First-principles data

We ran r2SCAN+rVV10 on rhombohedral GaCdPS (R3m) and found that its average volume per atom is 22.2 Å³ per atom.

We ran r2SCAN+DMFT at 600 K with a fixed double counting on DyYFe4 (F-43m) and found that its sensitivity of the electrical resistivity to a factor-of-ten decrease in the assumed scattering rate is 11 % and its paramagnetic DMFT electronic thermal conductivity at 600 K is 12.0 W m-1 K-1.

When 1T-NbTe2 (P-3m1) is calculated with r2SCAN+rVV10, the average volume per atom is 27.2 Å³ per atom. As measured, NbTe2 (C2/m) has a volume of 26.20 Å³/atom (diffraction).

We ran Boltzmann equation in the hybrid HSE06, with Te's mass set to 16 on Y3InTe2 (Immm) (temperature: 300, mass of: Te, mass: 16.0) (remark: without scattering by electrons; metallic, and in good metals electrons carry most of the heat; the lattice part leaves out scattering by electrons, so may be too high) and found that its average lattice thermal conductivity at 300 K from the Boltzmann transport equation (HSE06, mass of one element changed) is 13.18 W m-1 K-1, its lattice thermal conductivity along the most conductive direction at 300 K from the Boltzmann transport equation (HSE06, atomic mass of one element changed) is 23.68 W m-1 K-1, its lattice thermal conductivity along the least conductive direction at 300 K (BTE, HSE06, atomic mass of one element changed) is 7.37 W m-1 K-1, its κL,max/κL,min at 300 K (HSE06 phonon BTE, mass of one element altered) is 3.21, its directionally averaged lattice thermal conductivity of the isotopically pure crystal at 300 K from the Boltzmann transport equation using HSE06, with an altered atomic mass for one element is 13.23 W m-1 K-1 and its κ_lat(300 K) along the a axis from the BTE with HSE06 force constants and mass substitution on one element is 8.48 W m-1 K-1.

When triclinic Mo5Au4O17 (P-1) (NM calculation) is calculated with HSE06, the enthalpy of formation is -1.34 eV per atom.

We ran HSE06 on monoclinic CuCsTe3 (C2/c) and found that its average volume per atom is 38.1 Å³ per atom.

When MgUF6 (Fm-3m) is calculated with r2SCAN, the enthalpy of formation is -3.90 eV per atom.

We ran Meep, on r2SCAN on tetragonal PbAu3 (I4/mmm) and found that its wire grid polariser extinction ratio (ER) at 193 nm is 12.4 dB and its TM transmittance of the wire grid at 193 nm is 25 %.

When Sc6BeTe2 (P-62m) is calculated with r2SCAN+rVV10, the bulk modulus B0 is 77 GPa.

When the (11-21) surface of YNiIn (P-62m) (no spin) is calculated with r2SCAN, the specific surface energy is 1.20 J m⁻².

We ran derived from AMSET without the carriers' screening of phonons (r2SCAN's bands fitted to HSE06's, with spin-orbit coupling), and from the phonons' Boltzmann equation (r2SCAN+rVV10) on orthorhombic Mo2TeSe3 (Pbcm) (temperature: 300) and found that its peak dimensionless figure of merit for electron carriers at 300 K with the calculated phonon thermal conductivity κph is 0.065.

We ran r2SCAN on orthorhombic Sn5Yb3(111) surface (Cmcm) and found that its specific surface energy is 0.61 J m⁻².

We ran r2SCAN on hexagonal InCu5(21-30) surface (P-62m) and found that its specific surface energy is 1.34 J m⁻².

When triclinic diiodine hexaoxide (P-1) is calculated with HSE06, the theoretical Eg^dir is 3.52 eV.

When tetragonal Cd5OS4 (I-4m2) is calculated with r2SCAN, the net magnetization is 0.00 μB per atom.

When tetragonal NiHf2(321) surface (I4/mcm) (NM calculation) is calculated with r2SCAN, the specific surface energy is 2.16 J m⁻².

We ran HSE06 on hexagonal Ca3Ba3Sb2N2 (P6_3/mmc) and found that its theoretical Eg^dir is 1.40 eV.

When monoclinic ZnSeO3·H2O (P2_1/c) is calculated with HSE06, the theoretical band gap is 5.96 eV.

When hexagonal hafnium disilicide (P6_222) is calculated with r2SCAN, the average volume per atom is 16.0 Å³ per atom. As measured, HfSi2 (Cmcm) has a volume of 16.23 Å³/atom (diffraction).

When ErHSe (P-6m2) is calculated with r2SCAN, static, by perturbation theory, the max. static d_eff (all polarizations parallel) is 10.24 pm/V and the powder-averaged static SHG coefficient is 7.07 pm/V.

When Ba3MgTa2O9 (P-3m1) (start: r²SCAN) is calculated with GW (G0W0 from r2SCAN), the theoretical band gap is 5.42 eV.

We ran r2SCAN+rVV10 on orthorhombic copper disulfide (Pnnm) and found that its modulus of rigidity (G) is 38 GPa and its elastic modulus (E) is 99 GPa.

We ran PBEsol on tetragonal W3P (I-42m) and found that its enthalpy of formation is -0.19 eV per atom.

We ran derived from Berry phases for the Born charges (r2SCAN) on orthorhombic CrInMgS4 (Imma) and found that its mean Born dynamical charge on In is 3.29 e.